We ran HSE on orthorhombic SnF2 and found that its theoretical band gap is 4.23 eV. When AlTi2Sb3 (space group P-4m2, no. 115) is calculated with r²SCAN, the theoretical band gap is 0.00 eV. We ran r2SCAN+rVV10 on Ga2PbS4 (space group I4, no. 79) and found that its theoretical band gap is 2.70 eV. As measured, Ga2PbS4 (Fddd) has a band gap of 2.85 eV (single crystal, 300 K, optical absorption). We ran r²SCAN on In2HgSe4 (space group I-42m, no. 121) and found that its theoretical band gap is 0.95 eV. As measured, In2HgSe4 (I-4) has a band gap of 1.45 eV.